crystal  space group  expt.  method  remark  V/N [Å^3/atom]
Nb-Pt-Al compound NbPt3Al2  P4/mmm  -  DFT-r2SCAN  -  14.9
Sc2PAs  P63/mmc  -  MACE-MPA-0 (machine-learned potential)  -  20.0
Co-Cu-Al compound CoCu3Al4  P4/mmm  -  DFT-r2SCAN  -  12.5
Co4Ni3  P63/m  -  PET-OMat-S (machine-learned potential)  -  10.8
Be2SiGePSbAs2  P1  -  MACE-MPA-0 (machine-learned potential)  -  20.3
niobium tin carbide Nb2SnC  Cmcm  -  PET-OMat-S (machine-learned potential)  -  16.1
silver copper aluminum telluride AgCuAl2Te4  I-42m  -  DFT-PBEsol  -  28.4
Sc5SiS5  C2/m  -  r2SCAN+D3(BJ)  -  19.4
La-Ce-Pt-In compound LaCe3Pt16In4  P-43m  -  r2SCAN+rVV10  -  18.4
La2AgGa10  C2/m  -  DFT-PBEsol  doubtful: it relaxed to a cell whose proportions differ from the given one's by over 8%  19.5
Mg-Ag-Zn compound MgAg3Zn3  P6_3/m  -  DFT-r2SCAN  -  16.0
strontium indium oxide SrIn2O4  P2_1/m  SrIn2O4 (Pnma): volume = 13.10 Å³/atom (diffraction)  DFT-PBEsol  -  14.7
La-Sc-Pt-Zn compound LaScPt2Zn  I-4m2  -  DFT-PBEsol  -  20.2
CsBH4  F-43m  -  DFT-HSE06  -  16.8
calcium scandium tantalum oxide Ca2ScTaO6  Fm-3m  -  rSCAN  -  12.8
titanium iridium germanide TiIrGe  Pnma  -  SevenNet-l3i5 (machine-learned potential)  -  15.6